DFT results

Sn₃SeTe₂ (space group #15) / PET-OMat-S (machine-learned potential) / average volume per atom 31 A^3/atom
Pd4S (space group P-421c), +3.6% uniaxial strain along [100], other dimensions held / r²SCAN / density of states N(E) averaged over approximately E_F ± 0.2 eV 0.533 states/eV per atom / E(ε) − E(0) 12.32 meV/atom / uniaxial stress (tension positive) 6.919 GPa
AlGaSe₅ (space group #82), at 1.5 GPa / r²SCAN+D3(BJ)-ATM / lowest zone-center optical phonon frequency (negative if imaginary) 94.12 cm-1 / direction-averaged optical dielectric constant 9.560 / mean long-wavelength refractive index 3.092 / optical anisotropy Δn (n_e − n_o) -0.716
MnFeZnAl₃ (space group #139), on the lattice of MnFeAgAl3 / AM05 / density of states N(E) averaged over approximately E_F ± 0.4 eV 0.787 states/eV per atom / degree of spin polarisation around E_F -48.82 % / maximum spin magnetic moment on a single atom 1.946 μ_B
PbCdSn2Te3Se (space group Pmmm) / r²SCAN / mean interatomic distance between tellurium and its 6 nearest neighbouring atoms 3.157 Å
InTlSe₂ (space group #160) / PBEsol / ΔE_f -0.4 eV per atom
InBN₂ (space group #115) / DD-RSH-CAM / calculated E_g^dir 1.984 eV
Cu2HgSiS4 (space group I-42m) / PBEsol+SOC (remark: doubtful: it includes the strain energy of another functional's geometry) / ΔE_f -0.4 eV per atom
In₈P₇As (space group #156) / r²SCAN+D4 / electron effective mass m* 0.07 mₑ
Ta₂MoN₃ (space group #155) / AM05 / average volume per atom 10 A^3/atom
GaAlPAs (space group R3m) / PBEsol / K_0 77 GPa
Ga₂TeSSe (space group #9) / WC / electron effective mass m* 0.54 mₑ
HfVPt₂ (space group #74) / PET-OMAD-S (machine-learned potential) / ΔE_f -0.6 eV per atom
AgCuIn₂S₂Te₂ (space group #5) / HSE06 / harmonic mean of the directional hole effective masses 0.251 mₑ
Heusler Co2MnGa (space group Fm-3m), +4.5% uniaxial strain along [111] / HSE06 / magnetic moment 1.9 μ_B/atom [measured: unstrained Co2MnGa (L21 full Heusler (Cu2MnAl type), Fm-3m): saturation moment per atom = 1.012 μB (magnetometry)]
CaCuAl₄Ge₂ (space group #166), on the lattice of CaAuAl4Ge2 / optB88-vdW / density of states N(E) averaged over approximately E_F ± 0.2 eV 0.221 states/eV per atom
Cu₂CdSiSTe₂Se (space group #8) / MS-B86bl / calculated E_g^dir 0.560 eV
Ga₃AlN₂P₂ (space group #8), +0.75% uniaxial strain along [010] / PET-OMat-S+D3(BJ) (machine-learned potential) (remark: without LO-TO splitting) / maximum zone-center phonon frequency (no LO-TO splitting) 565 cm-1
Eu₂FeH₆ (space group #225), +0.5% biaxial strain in the (001) plane / r²SCAN / magnetic moment 1.6 μ_B/atom
Ti₄ZnInP₂ (space group #187) / MACE-MPA-0 (machine-learned potential) / shear modulus (VRH average) 46.57 GPa / Young's modulus E in the Hill approximation 121.3 GPa / C11 147.7 GPa / C12 77.83 GPa / C13 82.96 GPa / C33 139.7 GPa
Al₂PAs (space group #156), +1.2% biaxial strain in the (0001) plane / r²SCAN (remark: without LO-TO splitting) / maximum zone-center phonon frequency (no LO-TO splitting) 414 cm-1
SrPbTeO₆ (space group #149) / LDA / calculated energy gap 1.8 eV
W₄Pt (space group #166) / v2-sregTM / density of states N(E) averaged over approximately E_F ± 0.2 eV 0.956 states/eV per atom
Li₆SbAs (space group #164), 2 + 2 superlattice / PET-OMAD-S (machine-learned potential) / shear modulus (VRH average) 26.01 GPa / Young's modulus E in the Hill approximation 61.01 GPa / Poisson's ratio (Hill) 0.173 / aggregate compressional wave velocity V_P 4.827 km/s / S-wave velocity of the polycrystalline material 3.036 km/s / θ_D from elastic constants 383.0 K
HfTaNbC2 (space group Imm2), -1% biaxial strain in the (001) plane / r²SCAN+SOC / density of states N(E) averaged over approximately E_F ± 0.2 eV 0.273 states/eV per atom
ZnCdGa₄O₈ (space group #12), +3.6% shear strain between [001] and [010] / MACE-MPA-0 (machine-learned potential) / E(ε) − E(0) 2.145 meV/atom / τ_shear 1.685 GPa
gallium(III) telluride (space group #9) / HSE06 / calculated E_g^dir 1.456 eV
VGaF₃ (space group #221) / TPSSh / average volume per atom 14 A^3/atom
NaFeO₆Cl (space group #149) / PBEsol / ΔE_f -0.6 eV per atom
chalcopyrite MgSnAs2 (space group I-42d) / LDA / average volume per atom 27 A^3/atom
MnFe₂Ni (space group #166) / optB86b-vdW / density of states N(E) averaged over approximately E_F ± 0.2 eV 1.353 states/eV per atom / Fermi velocity averaged over the Fermi surface 2.122 10⁵ m/s / degree of spin polarisation around E_F -18.41 % / maximum spin magnetic moment on a single atom 2.670 μ_B
Nb₂TiSnS₈ (space group #2) / HSE06+D3(BJ) / average volume per atom 19 A^3/atom